We ran DFT-PBEsol on rhombohedral CoFeMn2 (space group R3m) and found that its V/N is 10 Å^3/atom.
When a (110) film of CrMnAl2 (about 10 Å thick) is calculated with PBEsol+DMFT, the highest long-lived on-site d-electron moment in the paramagnetic (PM) phase is 0.469 Bohr magnetons, the maximum equal-time d-shell moment is 2.098 Bohr magnetons and the quasiparticle mass renormalization is 1.382.
When hexagonal MoSb2Y6 (space group P-62m) is calculated with DFT (LDA), the N(E) within ~0.2 eV of EF is 0.777 states/eV per atom.
When a neutral lithium vacancy defect (8-fold site) in rhombohedral H6Li4Ru (space group R-3c) (44 atoms per supercell, pure elements as reference) is calculated with DFT-r2SCAN, the ΔEf is 3.0 eV.
We ran vdW-DF2 on trigonal CsIO6Ti (space group P312) and found that its electron effective mass m* is 0.81 m_e.
We ran DFT-PBEsol on magnesium-site zinc in tetragonal HfMg2Pd9 (space group P4/mmm) (site fraction 1/4) and found that its ΔE_sub is 0.6 eV.
We ran SG4 on the (10-10) surface of Nb2IrCo3 (space group P63/mmc) (12.3 Å film) (remark: doubtful: it includes the strain energy of another functional's geometry) and found that its surface energy σ is 2.9 J m⁻².
We ran DFT-PBEsol on sulfur-site phosphorus (next to 3 Cr and 1 Mg) in rhombohedral Cr3InMg2S8 (space group R-3m) (site fraction 1/16) (remark: not the ground state) and found that its ΔE_sub is 2.1 eV.
We ran optB86b-vdW on the (11-20) face of alpha-molybdenum diboride (space group P6/mmm) (7.5 Å thick film) and found that its electron work function is 5.4 eV.
We ran DFT-r2SCAN on the (101) face of tetragonal Ir5ScTi4 (space group P4/mmm) (8.7 Å thick film) and found that its ⟨dNN⟩ is 2.575 Å, its geometric slab thickness excluding atomic radii is 8.068 Å and its minimum nearest-neighbour distance is 2.490 Å.
When the (001) face of orthorhombic BeF3Rb (space group P212121) (18.8 Å thick film) is calculated with SCAN+rVV10 (remark: doubtful: it includes the strain energy of another functional's geometry), the surface energy σ is 0.2 J m⁻².
We ran DFT-HSE06 on a neutral oxygen vacancy defect (site 8 of 8) in monoclinic Mo3Na2O16Te3 (space group C2) (24 atoms/cell) and found that its calculated largest gap near EF is 2.205 eV and its calculated E_LUMO − E_HOMO is 2.205 eV. In experiments on undoped Mo3Na2O16Te3 (C2), the band gap is 2.95 eV.